{"compound": "BaGaBi2", "space_group": "P4/mmm", "method": "r²SCAN+rVV10", "mean Bader basin volume (Ba) [Å³]": 26.2, "mean Bader basin volume (Ga) [Å³]": 26.3, "mean Bader basin volume (Bi) [Å³]": 36.1}
{"compound": "ScCoNi2C", "space_group": "P4/mmm", "method": "r2SCAN meta-GGA", "electrons per atom (filled shells, Sc 3d)": 1.9, "band centre from the Fermi level (filled shells, Sc 3d) [eV]": -2.78, "electrons per atom (filled shells, Co 3d)": 7.7, "band centre from the Fermi level (filled shells, Co 3d) [eV]": -2.56, "electrons per atom (filled shells, Ni 3d)": 8.7, "band centre from the Fermi level (filled shells, Ni 3d) [eV]": -2.39}
{"compound": "Ag2Au6Sb", "space_group": "Cmmm", "method": "r2SCAN meta-GGA", "interband ε2 (3 eV)": 7.1, "interband ε2 (5 eV)": 5.1}
{"compound": "C7H4FeN3O2S2", "space_group": "P-1", "method": "r²SCAN+rVV10", "formation energy [eV/atom]": -0.03}
{"compound": "C7H6ClNO5", "space_group": "P-1", "method": "HSE06 hybrid DFT", "theoretical least direct gap [eV]": 3.28, "theoretical band gap with spin-orbit coupling [eV]": 3.19}
{"compound": "Ag2SiSe3", "space_group": "P21/c", "method": "r2SCAN meta-GGA", "bulk modulus [GPa]": 36}
{"compound": "cubic perovskite SrTcO3", "method": "r2SCAN meta-GGA", "field gradient Vzz (Sr) [×10²¹ V/m²]": 0.00, "field gradient Vzz (Tc) [×10²¹ V/m²]": 0.00, "field gradient Vzz (O) [×10²¹ V/m²]": 7.37, "field gradient's asymmetry (O)": 0.00, "quadrupole coupling size (O) [MHz]": 4.56, "highest NQR line (O) [MHz]": 1.37}
{"compound": "Li4TlF7", "space_group": "F-43m", "method": "r2SCAN meta-GGA", "theoretical least direct gap [eV]": 4.49, "theoretical band gap with spin-orbit coupling [eV]": 4.47}
{"compound": "Sr2Pd3ZnGe4", "space_group": "P-4m2", "method": "r2SCAN meta-GGA", "unscreened plasma energy of free electrons [eV]": 5.03, "least unscreened plasma energy over polarisations [eV]": 3.64, "lowest plasmon [eV]": 13.03, "plasmonic quality −ε1/ε2 at 633 nm": 0.78, "sunlight absorbed by an opaque piece [%]": 35, "daylight through a 10 nm film [%]": 42}
{"compound": "MoRh6In", "space_group": "P4/mmm", "method": "r2SCAN meta-GGA", "permittivity at 633 nm (ε1)": -2.3, "permittivity at 633 nm (ε2)": 56}
{"compound": "K2SrGeCl6", "space_group": "R3", "method": "r²SCAN+rVV10", "electrons per atom (filled shells, K 3p)": 6.0, "band centre from the valence band top (filled shells, K 3p) [eV]": -12.25, "electrons per atom (filled shells, Ge 4s)": 2.0, "band centre from the valence band top (filled shells, Ge 4s) [eV]": -5.37, "electrons per atom (filled shells, Ge 4p)": 1.4, "electrons per atom (filled shells, Cl 3p)": 5.7}
{"compound": "SrCaY2", "space_group": "P4mm", "method": "r2SCAN meta-GGA", "unscreened plasma energy of free electrons [eV]": 1.57, "least unscreened plasma energy over polarisations [eV]": 0.89, "lowest plasmon [eV]": 9.69, "plasmonic quality −ε1/ε2 at 633 nm": 0.69, "sunlight absorbed by an opaque piece [%]": 40, "daylight through a 10 nm film [%]": 41}
{"compound": "MoZn3", "space_group": "P6_3/mmc", "method": "r2SCAN meta-GGA", "states at the Fermi level [per eV per atom]": 0.16}
{"compound": "Cs2LiVSe4", "space_group": "Fddd", "method": "r²SCAN+rVV10", "energy above hull [meV/atom]": 0.0, "cohesive energy [eV/atom]": 3.63, "density [g/cm³]": 4.07}
{"compound": "ordered CaIn0.25Ga0.75", "space_group": "Pmm2", "method": "r2SCAN meta-GGA", "reflectance (450 nm) [%]": 55, "reflectance (550 nm) [%]": 55, "reflectance (633 nm) [%]": 62, "reflectance (650 nm) [%]": 63}
{"compound": "α-BiI", "space_group": "C2/m", "method": "r²SCAN+rVV10", "nearest neighbours (Bi–Bi) [Å]": 3.03, "nearest neighbours (Bi–I) [Å]": 3.10}
{"compound": "Cs2PuI4Cl2", "space_group": "C2/m", "method": "r²SCAN+rVV10 shifted to the HSE06 gap", "theoretical onset above band gap [eV]": 0.28, "onset of direct absorption at 10 per μm [eV]": 2.27, "direct absorption at 589 nm [per μm]": 4.9, "efficiency of an ideal solar cell 0.5 μm thick by direct absorption [%]": 22.5}
{"compound": "Cs2Pd(NO3)4", "space_group": "P21/c", "method": "r2SCAN meta-GGA", "electrons per atom (filled shells, Cs 5p)": 6.0, "band centre from the valence band top (filled shells, Cs 5p) [eV]": -6.57, "electrons per atom (filled shells, Pd 4d)": 8.6, "band centre from the valence band top (filled shells, Pd 4d) [eV]": -1.50, "electrons per atom (filled shells, N 2p)": 1.8, "band centre from the valence band top (filled shells, N 2p) [eV]": -8.56}
{"compound": "Cu2Cd3Br8", "space_group": "C2/m", "method": "r²SCAN+rVV10", "formation energy [eV/atom]": -0.82}
{"compound": "Mg3ZnO4", "space_group": "Cmmm", "method": "r2SCAN meta-GGA", "hole mass (along a) [m_e]": 2.3, "hole mass (along c) [m_e]": 4.2, "hole mass (along b) [m_e]": 4.7}
{"compound": "ordered W0.5Mo0.5SeS", "space_group": "P3m1", "method": "HSE06 hybrid DFT", "theoretical least direct gap [eV]": 0.91, "theoretical band gap with spin-orbit coupling [eV]": 0.61, "theoretical least direct gap with spin-orbit coupling [eV]": 0.61, "experiment": "W0.5Mo0.5SeS (alloy, P63/mmc): optical gap 1.74 eV (nanostructure, UV-Vis absorbance)"}
{"compound": "Sr4ScTi3O12", "space_group": "Im-3m", "method": "r2SCAN meta-GGA", "nearest neighbours (Ti–O) [Å]": 1.90, "nearest neighbours (Sc–O) [Å]": 2.05, "nearest neighbours (Sr–O) [Å]": 2.80}
{"compound": "Y8ZnP3Te4", "space_group": "R-3m", "method": "r²SCAN+rVV10", "plasma frequency [eV]": 2.38, "rms Fermi velocity [×10⁵ m/s]": 4.71, "resistivity times mean free path [×10⁻¹⁶ Ω m²]": 42.5, "lowest plasma frequency [eV]": 2.35, "highest plasma frequency [eV]": 2.40, "resistivity times mean free path along best axis [×10⁻¹⁶ Ω m²]": 40.9}
{"compound": "PbTiTeO6", "space_group": "P-31c", "method": "r2SCAN meta-GGA", "field gradient Vzz (Pb) [×10²¹ V/m²]": -8.25, "field gradient's asymmetry (Pb)": 0.00, "field gradient Vzz (Ti) [×10²¹ V/m²]": 1.74, "field gradient's asymmetry (Ti)": 0.00, "quadrupole coupling size (Ti) [MHz]": 10.4, "highest NQR line (Ti) [MHz]": 2.22}